DFT results

rev-vdW-DF2 run on Mn3O4 in #141 finished: G_iso = 42.2 GPa, E_iso = 114 GPa, orientation-averaged Poisson's ratio = 0.353, single-crystal elastic constant C11 = 239 GPa, single-crystal elastic constant C12 = 93.2 GPa, single-crystal elastic constant C13 = 97.0 GPa
revPBE run on NaCl-type SmS, explicit 4f valence electrons finished: G_iso = 37.8 GPa, E_iso = 90.2 GPa, orientation-averaged Poisson's ratio = 0.193, single-crystal elastic constant C11 = 125 GPa, single-crystal elastic constant C13 = 11.0 GPa, single-crystal elastic constant C33 = 125 GPa [experimental value: shear modulus = 36.5 GPa (NaCl type, polycrystal), Young's modulus = 88.18 GPa (NaCl type, polycrystal), Poisson's ratio = 0.208 (NaCl type, polycrystal), C11 = 122 GPa]